{"formula": "ordered Na0.25Li0.75MgSbO4", "sg": "I-42d", "xc": "hybrid DFT (HSE06)", "theoretical bandgap [eV]": 4.72}
{"formula": "ordered Sn0.5Si0.5O2", "sg": "I41md", "xc": "DD-RSH-CAM with spin-orbit coupling", "theoretical bandgap [eV]": 5.91}
{"formula": "trihafnium tetranitride", "sg": "Pnma", "measured": "Hf3N4 (cubic (c-Hf3N4), I-43d): band gap = 1.8 eV", "xc": "an optimally tuned hybrid with spin-orbit coupling", "theoretical bandgap [eV]": 1.89}
{"formula": "PdTi7Si16O48", "sg": "P1", "xc": "r2SCANh", "theoretical bandgap [eV]": 2.30}
{"formula": "Hf5ScN5", "sg": "C2/m", "xc": "hybrid DFT (HSE06)", "theoretical bandgap [eV]": 0.00}
{"formula": "HgSO3F2", "sg": "P21/c", "xc": "HSE06+D3", "theoretical bandgap [eV]": 3.43}
{"formula": "metallic silver", "sg": "Im-3m", "measured": "Ag (Fm-3m): band gap = 0 eV (a metal, no gap)", "xc": "DFT (r2SCAN)", "theoretical bandgap [eV]": 0.00}
{"formula": "Cs2GeTeSe2", "sg": "C2/m", "xc": "hybrid DFT (HSE06)", "theoretical bandgap [eV]": 1.63}
{"formula": "angelellite (Fe4O11As2)", "sg": "P-1", "xc": "r2SCAN+U", "theoretical bandgap [eV]": 2.40}
{"formula": "Al5Ag3S9", "sg": "P1", "xc": "hybrid DFT (HSE06)", "theoretical bandgap [eV]": 2.92}
{"formula": "OsRe10C3N2", "sg": "P3m1", "xc": "DFT (r2SCAN)", "theoretical bandgap [eV]": 0.00}
{"formula": "GaCuCa", "sg": "Pnma", "xc": "DFT (r2SCAN)", "theoretical bandgap [eV]": 0.00}
{"formula": "Ca5Pb2O8", "sg": "Immm", "xc": "hybrid DFT (HSE06)", "theoretical bandgap [eV]": 2.17}
{"formula": "ZnMg2N2", "sg": "P63/mmc", "xc": "DFT (r2SCAN)", "theoretical bandgap [eV]": 1.80}
{"formula": "Sn2InCuIr2Ta2Hf", "sg": "Imm2", "xc": "hybrid DFT (HSE06)", "theoretical bandgap [eV]": 1.15}
{"formula": "Sn4Pt3PdS4", "sg": "P1", "xc": "hybrid DFT (HSE06)", "theoretical bandgap [eV]": 0.84}
{"formula": "AgGaSeS", "sg": "Cc", "measured": "AgGaSeS (alloy, I-42d): band gap = 2.33 eV (nanostructure, UV-vis absorption edge extrapolation)", "xc": "hybrid DFT (HSE06)", "theoretical bandgap [eV]": 1.78}
{"formula": "CdSe2O5", "sg": "Pbcn", "xc": "r2SCAN+rVV10", "theoretical bandgap [eV]": 3.81}
{"formula": "MgBr2", "sg": "P-3m1", "measured": "band gap = 8.2 eV", "xc": "r2SCAN+rVV10", "theoretical bandgap [eV]": 5.12}
{"formula": "Ga2CuAsS2", "sg": "I-4m2", "xc": "HSE06 with spin-orbit coupling", "theoretical bandgap [eV]": 1.14}
{"formula": "SnTe", "sg": "Pnma", "measured": "SnTe (rock salt, Fm-3m): band gap = 0.18 eV", "xc": "vdW-DF3-opt2", "theoretical bandgap [eV]": 0.00}
{"formula": "MgW2N4", "sg": "Pnnm", "xc": "DFT (r2SCAN)", "theoretical bandgap [eV]": 0.00}
{"formula": "SrAl2O4", "sg": "P21", "measured": "band gap = 6.5 eV", "xc": "hybrid DFT (HSE06)", "theoretical bandgap [eV]": 6.02}
{"formula": "W2MnKO8", "sg": "P-1", "xc": "DFT (r2SCAN)", "theoretical bandgap [eV]": 1.28}
{"formula": "ordered Ga0.5Al0.5Sb", "sg": "I-42d", "xc": "an optimally tuned hybrid with spin-orbit coupling", "theoretical bandgap [eV]": 1.34}
{"formula": "CdLi2GeS4", "sg": "I-4", "measured": "CdLi2GeS4 (Pmn21): band gap = 3.05 eV (powder, diffuse reflectance)", "xc": "hybrid DFT (HSE06)", "theoretical bandgap [eV]": 3.78}
{"formula": "MnCoS2", "sg": "I-42d", "xc": "hybrid DFT (HSE06)", "theoretical bandgap [eV]": 2.32}
{"formula": "GaTeI", "sg": "Pnnm", "xc": "an optimally tuned hybrid with spin-orbit coupling", "theoretical bandgap [eV]": 2.94}
{"formula": "Ba2C3", "sg": "C2/m", "xc": "hybrid DFT (HSE06)", "theoretical bandgap [eV]": 0.77}
{"formula": "LiPt2Al", "sg": "Fm-3m", "xc": "r2SCAN+rVV10", "theoretical bandgap [eV]": 0.00}
{"formula": "SnIn4Se3S", "sg": "Pa-3", "xc": "hybrid DFT (HSE06)", "theoretical bandgap [eV]": 1.81}
{"formula": "gamma-indium(II) selenide", "case": "start: r²SCAN", "measured": "band gap = 1.32 eV (rhombohedral, indirect)", "xc": "GW (G0W0 from r2SCAN)", "theoretical bandgap [eV]": 1.43}